Simulation summary

TiVGe (titanium vanadium germanide) (space group P-62m) / PBEsol / bulk modulus 163 GPa
ZrTi2Co6Sn3 (space group Immm) / PET-OMat-S (machine-learned potential) / cell volume per atom 14.6 A^3/atom
AlSiCN (space group P3m1), -1.5% biaxial strain in the (11-20) plane / HSE06 / theoretical VBM–CBM gap 4.44 eV
Mg3Se2Te (space group Imm2) / PBEsol+U / average electron effective mass 0.18 m_e
chalcopyrite CdGeP2 (space group I-42d), -3% biaxial strain in the (110) plane / MACE-MPA-0 (machine-learned potential) / cell volume per atom 22.5 A^3/atom; vs measured: unstrained CdGeP2 (I-42d): volume = 22.15 Å³/atom (diffraction)
Al2Ga4N4PSb (space group Cm), ε_biax = -1.5% in the (100) plane / r2SCAN / lowest q = 0 optical phonon frequency ν_opt (minus sign if imaginary) 93.98 cm⁻¹
Hg4SSe3 (space group Cm) / r2SCAN / heat of formation -0.24 eV per atom
Cd2HgZn3S6 (cadmium mercury zinc sulfide) (space group P3m1) / PBEsol / bulk modulus 67 GPa
AlCMo3N (space group P-3m1) / r2SCAN / heat of formation -0.11 eV per atom
Br2ClCu2HgI (space group P1) / PET-OMAD-S (machine-learned potential) / heat of formation -0.44 eV per atom
Ta2Nb3VN6 (tantalum niobium vanadium nitride) (space group P-6m2) / PET-OMat-S (machine-learned potential) (remark: without LO-TO splitting) / top zone-centre optical mode 651 cm⁻¹
InO4P (space group C2221) / HSE06 / theoretical minimum direct energy gap 5.197 eV
moncheite (PtTe2) / rVV10 / electronic DOS in a window of about ±0.4 eV centered on the Fermi energy 0.421 states/eV per atom / ω_max(Γ) of the simulation cell 158.5 cm⁻¹
RbNa2CuO2 (rubidium sodium copper oxide) (space group Pnnm) / HSE06 / volumetric mass density 3.476 g/cm^3 / mean nearest-neighbour distance 2.155 Å / unit-cell parameter a 5.486 Å / lattice parameter b 9.744 Å / c 4.056 Å / mean distance d_avg of the 2 nearest atoms from the Cu site 1.798 Å
HgZnSe2 (mercury zinc selenide) (space group Cm), under 4 GPa pressure / Stillinger-Weber (force field) / lowest q = 0 optical phonon frequency ν_opt (minus sign if imaginary) 50.87 cm⁻¹
LaPt2Cu2 intermetallic (space group P4/mmm) / PBEsol+SOC / electronic DOS in a window of about ±0.2 eV centered on the Fermi energy 0.422 states/eV per atom
CGeSn10 (space group P3m1) / r²SCAN+SOC / electronic DOS in a window of about ±0.4 eV centered on the Fermi energy 0.161 states/eV per atom
Cs2O8PbSe2 (space group R-3m), lattice fixed to that of Rb2PbSe2O8 / r2SCAN / mean nearest-neighbour distance 1.884 Å / mean distance d_avg of the 10 nearest atoms from the Cs site 3.033 Å
δ-Al3Pd2 / r²SCAN+SOC / electronic DOS in a window of about ±0.2 eV centered on the Fermi energy 0.216 states/eV per atom
Be5Se2Te3 (space group I-4m2) / HSE06 / Debye characteristic temperature from elastic data 381.8 K
RbIO3 (space group R3m) / HSE06 / cell volume per atom 19.3 A^3/atom; vs measured: RbIO3 (Pm-3m): volume = 18.47 Å³/atom (diffraction)
Pb3S4Se2Sn3 (space group P1) / PBE0 / theoretical VBM–CBM gap 1.27 eV
SnPbS2 (tin lead sulfide) (space group P-3m1) / HISS+SOC / electronic DOS in a window of about ±0.4 eV centered on the Fermi energy 0.058 states/eV per atom
BeZn2S3 (beryllium zinc sulfide) (space group Imm2) / M06-2X / theoretical VBM–CBM gap 6.41 eV